C6H14I4N2O2Zn (P-1): theory against experiment

Volume: expt.: 14.78 Å³/atom (293 K, diffraction) | calculated: r²SCAN+rVV10 14.07 Å³/atom